With r2SCAN, we obtain for CaSnZr2O6 [P4/mmm, No. 123] a CBM effective mass of 0.70 m_e. With HSE06@PBE, we obtain for wurtzite ZnSe [P63mc] (-1.2% biaxial strain in the (10-10) plane) a calculated electronic band gap of 2.20 eV. Experimentally, unstrained ZnSe (wurtzite, P63mc) has a band gap of 2.8 eV (300 K, direct). With GLLB-SC, we obtain for InAl3Sb4 [Amm2] (+2% uniaxial strain along [001]) (remark: doubtful) a CBM effective mass of 0.16 m_e. With PBEsol, we obtain for VS2 [P-3m1, No. 164] (constrained to the HfS2 lattice) a D(EF) of 0.688 states/eV per atom, a mean magnitude of the group velocity on the Fermi surface of 1.334 10⁵ m/s, a near-EF spin polarization of 84.55 % and a highest spin magnetic moment among all atomic sites of 1.124 μB. Calculations on ZrVSiGe [Pmm2] (at 2.5 GPa) with PBEsol yield a V/N of 15.7 Å³/atom. Calculations on ordered In0.5Sc0.5N [P-4m2, No. 115] (+0.5% biaxial strain parallel to (001)) with PBEsol yield a strain perpendicular to the (001) plane of -0.745 %. With RPBE+U, we obtain for a sheet of NiO8Cl2 (+0.5% in-plane biaxial strain) a net spin moment of 0.18 μ_B/atom. Calculations on ω-Ta [P6/mmm, No. 191] with PBEsol yield a calculated electronic band gap of 0.00 eV. Measurements on Ta (Im-3m) find a band gap of 0 eV (a metal, no gap).